DFT results

When InAsO2 (R-3m) (on the lattice of InScO2) is calculated with SCAN, the density of states within about 0.2 eV of the Fermi energy is 0.162 states/eV per atom and the average vF is 9.964 10⁵ m/s.
We ran DFT-LDA on ScNi5 (F-43m) (-0.8% biaxial strain in the (111) plane) and found that its density of states within about 0.2 eV of the Fermi energy is 1.326 states/eV per atom, its total energy per atom referenced to zero strain is 1.730 meV per atom and its average in-plane normal stress (+ tensile, − compressive) is -3.041 GPa.
When HfNbSi2C4 (P3m1) is calculated with rMS-RPBEl, the density of states within about 0.2 eV of the Fermi energy is 0.371 states/eV per atom.
When Ta2Si3C5 (P3m1) is calculated with GGA-PBEsol, the density of states within about 0.2 eV of the Fermi energy is 0.306 states/eV per atom.
We ran r²SCAN on Ru3Zn (P4/mmm) and found that its density of states within about 0.2 eV of the Fermi energy is 1.101 states/eV per atom and its average vF is 3.951 10⁵ m/s.
We ran r2SCAN+rVV10 on Sc3RuAl3Sn2 (P-62m) and found that its density of states within about 0.2 eV of the Fermi energy is 0.274 states/eV per atom.
We ran rev-vdW-DF2 on TiRu7 (Cmm2) and found that its density of states within about 0.2 eV of the Fermi energy is 0.903 states/eV per atom.
When In2AlGaS4 (I-42m) is calculated with vdW-DF, the density of states within about 0.2 eV of the Fermi energy is 0.134 states/eV per atom.
When 1T-tantalum(IV) selenide (P-3m1) is calculated with r2SCAN+D3(BJ), the density of states within about 0.2 eV of the Fermi energy is 0.511 states/eV per atom and the average vF is 5.288 10⁵ m/s.
We ran WC on CaCu2In (Fm-3m) and found that its density of states within about 0.2 eV of the Fermi energy is 0.461 states/eV per atom and its average vF is 7.326 10⁵ m/s.
When LaPt2Au (P4/mmm) is calculated with GGA-PBEsol, the density of states within about 0.2 eV of the Fermi energy is 0.339 states/eV per atom and the average vF is 3.771 10⁵ m/s.
When antiperovskite Gd3AlC is calculated with HSE, the density of states within about 0.2 eV of the Fermi energy is 0.285 states/eV per atom, the spin polarization around the Fermi energy is -29.52 % and the largest atomic spin magnetic moment is 7.029 μ_B.
When Mo2Ag2Cu (I4mm) (+2.4% uniaxial strain along [001], other dimensions held) is calculated with mBEEF, the density of states within about 0.2 eV of the Fermi energy is 0.697 states/eV per atom.
We ran AM05 on TaWRu6 (P4/mmm) and found that its density of states within about 0.2 eV of the Fermi energy is 1.033 states/eV per atom.
When NbGa3 (I4/mmm) is calculated with GGA-PBEsol, the density of states within about 0.2 eV of the Fermi energy is 0.159 states/eV per atom, the average vF is 3.496 10⁵ m/s, the unscreened plasma energy averaged over polarisation directions is 2.322 eV, the Drude plasma frequency for light polarized in the basal plane is 2.268 eV, the bare c-axis plasma frequency ωp,c is 2.427 eV and the orientationally averaged ρλ figure of merit is 43.88 10⁻¹⁶ Ω m².
When Y6SnGeC2 (Fm-3m) is calculated with GGA-PBEsol, the density of states within about 0.2 eV of the Fermi energy is 0.407 states/eV per atom.
We ran WC on Zn3Ge (Pm-3m) (on the lattice of Cu3Ge) and found that its density of states within about 0.2 eV of the Fermi energy is 0.259 states/eV per atom and its average vF is 14.36 10⁵ m/s.
We ran GGA-PBEsol on Hf2RuCu (Fm-3m) (+1.6% uniaxial strain along [110]) and found that its density of states within about 0.2 eV of the Fermi energy is 0.730 states/eV per atom, its average vF is 3.812 10⁵ m/s, its total energy per atom referenced to zero strain is 1.698 meV per atom and its uniaxial stress (tension positive) is 2.104 GPa.
When IrRuGe4 (P4/mmm) is calculated with BLYP, the density of states within about 0.2 eV of the Fermi energy is 0.698 states/eV per atom.
We ran GGA-PBEsol on Ga2Al2AsSb3 (P3m1) (+2% biaxial strain in the (11-20) plane, other dimensions held) and found that its density of states within about 0.2 eV of the Fermi energy is 0.034 states/eV per atom, its total energy per atom referenced to zero strain is 8.797 meV per atom and its average in-plane normal stress (+ tensile, − compressive) is 2.468 GPa.
When Mo (Im-3m) (+1% uniaxial strain along [110]) is calculated with r²SCAN, the density of states within about 0.2 eV of the Fermi energy is 0.570 states/eV per atom, the average vF is 8.383 10⁵ m/s, the unscreened plasma energy averaged over polarisation directions is 8.599 eV, the orientationally averaged ρλ figure of merit is 6.337 10⁻¹⁶ Ω m², the total energy per atom referenced to zero strain is 1.644 meV per atom and the uniaxial stress (tension positive) is 3.185 GPa. As measured, Mo (Im-3m) has a product of resistivity and mean free path of 6.2 10⁻¹⁶ Ω m² (film, 295 K, by Fuchs' model, Fuchs-Sondheimer fit of resistivity against thickness). As measured, unstrained Mo (Im-3m) has a plasma energy of 7.5 eV.
We ran LDA (VWN) on YZrNb2Ge2 (P4mm) and found that its density of states within about 0.2 eV of the Fermi energy is 0.770 states/eV per atom.
We ran HSE on ZnIn (P63/mmc) and found that its density of states within about 0.2 eV of the Fermi energy is 0.286 states/eV per atom and its average vF is 13.34 10⁵ m/s.
We ran GGA-PBEsol on PrIrPt (Imma) (-1% uniaxial strain along [100]) and found that its density of states within about 0.2 eV of the Fermi energy is 2.535 states/eV per atom, its spin polarization around the Fermi energy is 71.89 %, its largest atomic spin magnetic moment is 1.994 μ_B, its total energy per atom referenced to zero strain is 1.340 meV per atom and its uniaxial stress (tension positive) is -2.362 GPa.
We ran r2SCAN+SOC on ZrCu2Hg (Fm-3m) (on the lattice of ZrCu2Zn) and found that its density of states within about 0.2 eV of the Fermi energy is 0.294 states/eV per atom and its average vF is 5.819 10⁵ m/s.
We ran AM05 on Ti4CuAg (P4/mmm) and found that its density of states within about 0.2 eV of the Fermi energy is 0.647 states/eV per atom.
We ran r²SCAN on Sr2Ir2AlSi (P4mm) (-3% biaxial strain in the (001) plane) and found that its density of states within about 0.2 eV of the Fermi energy is 0.659 states/eV per atom, its total energy per atom referenced to zero strain is 23.72 meV per atom and its average in-plane normal stress (+ tensile, − compressive) is -4.625 GPa.
We ran LDA (VWN) on Sc3CuAl3Si2 (P-62m) and found that its density of states within about 0.2 eV of the Fermi energy is 0.531 states/eV per atom.
We ran r²SCAN on SrZn2Y (Fm-3m) and found that its density of states within about 0.2 eV of the Fermi energy is 0.651 states/eV per atom, its average vF is 4.867 10⁵ m/s, its unscreened plasma energy averaged over polarisation directions is 4.620 eV and its orientationally averaged ρλ figure of merit is 13.70 10⁻¹⁶ Ω m².
We ran r²SCAN on Zr2Nb2CoIrSi4 (C222) and found that its density of states within about 0.2 eV of the Fermi energy is 0.718 states/eV per atom, its spin polarization around the Fermi energy is 2.63 % and its largest atomic spin magnetic moment is 1.495 μ_B.
When Sc3GeO (Pm-3m) (on the lattice of Sc3SnO) is calculated with HISS, the density of states within about 0.2 eV of the Fermi energy is 0.895 states/eV per atom.
When MgZr3 (P-6m2) is calculated with MS-PBEl, the density of states within about 0.2 eV of the Fermi energy is 0.880 states/eV per atom and the average vF is 3.239 10⁵ m/s.